Calculated properties

D022 Ni3V (I4/mmm)
functional: optB86b-vdW
unit cell dimension a: 3.503 Å
unit-cell parameter c: 7.155 Å
observed: a = 3.522, c = 7.184 Å (diffraction)

AsS4Tl3 fangite
functional: GGA-PBEsol
atomic volume: 27 Å³ per atom
observed: volume = 27.39 Å³/atom (diffraction)

tetragonal trinickel phosphide (I-4)
functional: HSE
unit cell dimension a: 8.975 Å
unit-cell parameter c: 4.292 Å
observed: a = 8.92, c = 4.39 Å (Cr3P type)

layered LiCoO2 (R-3m)
functional: r²SCAN
isotropic shear modulus: 102 GPa
polycrystalline elastic modulus E: 254 GPa
isotropic Poisson's ratio: 0.242
elastic stiffness coefficient c11: 401 GPa
elastic stiffness coefficient c12: 108 GPa
elastic stiffness coefficient c13: 67.9 GPa
observed: shear modulus = 80 GPa (pulse-echo ultrasound), Young's modulus = 191 GPa (nanoindentation), Poisson's ratio = 0.24 (pulse-echo ultrasound)

orthorhombic N3PZn2 (Cmc21)
functional: AM05
atomic volume: 10 Å³ per atom

tetragonal mercury monochloride (I4/mmm)
functional: r2SCANh
calculated minimum direct band gap: 4.13 eV

chalcopyrite silver selenogallate (I-42d), on the r2SCAN structure
functional: CAM-B3LYP
calculated electronic band gap: 3.8 eV
observed: band gap = 1.8 eV (chalcopyrite, 298 K)

orthorhombic nickelous sulfate (Cmcm)
functional: r2SCAN+D4
atomic volume: 10 Å³ per atom
observed: volume = 10.68 Å³/atom (diffraction)

monoclinic Bi2Cl8Hg3S2 (C2/m)
functional: GGA-PBE
atomic volume: 29 Å³ per atom
observed: volume = 26.40 Å³/atom (293 K, diffraction)

monoclinic Hg3Se4Tl2 (C2/c)
functional: rev-vdW-DF2
unit cell dimension a: 12.127 Å
cell length b: 7.029 Å
unit-cell parameter c: 13.430 Å
unit cell parameter beta: 116.68 degrees

Cs2ZnSn3Se8 (P212121)
functional: HSE06+D3
unit cell dimension a: 7.750 Å
cell length b: 12.279 Å
unit-cell parameter c: 18.190 Å
observed: a = 7.815, b = 12.653, c = 18.375 Å (293 K, diffraction, on the paper's own axes)

zinc-blende boron monoarsenide
functional: r2SCAN+rVV10
highest Γ-point phonon frequency including LO-TO splitting: 704 cm^-1
ωLO(q → 0): 704 cm^-1
observed: zone-centre LO phonon = 714 cm⁻¹ (zinc blende, Raman scattering)